Computed values

We ran HSE06 fit to orders on CuNi2O3 in Ama2 (transition: Néel) and found that its molecular-field Néel point (HSE06 fit to ordered spin states) is 382 K, its paramagnetic Curie temperature θp by energy-mapping analysis with HSE06 is -308 K, its magnon bandwidth W from a fit to HSE06 energies of magnetic configurations is 196 meV and its spin-wave speed c from a spin model fitted to HSE06 energies of magnetic orderings is 41.0 km s⁻¹.

We ran r2SCAN+U on MnFe2O4 in P4122 and found that its theoretical min. direct gap is 1.45 eV.

We ran r2SCAN meta-GGA on Mo4Ir5Ge in Pmc21 and found that its D_calc is 15.66 g/cm³, its formation energy ΔEcp relative to the most competing phases is 50 meV/atom, its cohesive energy (E_coh) is 6.50 eV atom⁻¹ and its density of states at the Fermi level is 0.48 per eV per atom.

When ScZr4Ti3Fe16 in P-43m is calculated with DFT (PBEsol), the D_calc is 7.59 g/cm³, the formation energy ΔEcp relative to the most competing phases is 11 meV/atom and the density of states at the Fermi level is 0.89 per eV per atom.

We ran r2SCAN+rVV10 on Zn2OTe in P-4m2 and found that its enthalpy of formation is -0.78 eV atom⁻¹.

We ran r2SCAN meta-GGA on Ag5Au3Si2 in Cm and found that its enthalpy of formation is 0.01 eV atom⁻¹.

When kagome-staircase nickel orthovanadate is calculated with r2SCAN+U (remark: the magnetic order is undecided), the net spin moment is 0.15 μ_B/atom.

When Ti4Mn4N in R-3m is calculated with r2SCAN meta-GGA, the modulus of rigidity is 90 GPa and the modulus of elasticity is 208 GPa.

When R-manganese dioxide is calculated with r2SCAN+U, the maximum altermagnetic spin splitting is 0.24 eV, the average altermagnetic spin splitting is 0.028 eV and the energy of the lowest non-altermagnetic order relative to the lowest altermagnetic order is 7.1 meV per magnetic atom.

When Y2PtO5 in P3m1 is calculated with r2SCAN meta-GGA, the V/N is 12.9 Å^3/atom.

We ran r2SCAN meta-GGA on Mo2PdCu in I4/mmm and found that its enthalpy of formation is 0.14 eV atom⁻¹.

We ran r2SCAN+rVV10 on Cs4CaCr3I12 in Im-3 and found that its theoretical Eg is 0.30 eV.

We ran r2SCAN meta-GGA on MgBe6C2N2 in R-3m and found that its D_calc is 2.76 g/cm³, its formation energy ΔEcp relative to the most competing phases is 10 meV/atom and its cohesive energy (E_coh) is 5.18 eV atom⁻¹.

When NaFeO2 (sodium ferrite) in P213 is calculated with HSE06 hybrid DFT, the net spin moment is 0.00 μ_B/atom. In the lab, NaFeO2 (R-3m) shows a saturation moment per atom of 1.25 μB (in a saturating field, pulsed-field magnetization to 25 T).

When Li2BeGeO4 in C2221 is calculated with AFQMC on cohesion (against r2SCAN+rVV10), the auxiliary-field quantum Monte Carlo correction to the cohesive energy is -0.07 eV atom⁻¹.

When the (01-1) face of La4SbO4I in P-1 is calculated with r2SCAN+D4, the ionization potential (IP) is 3.36 eV.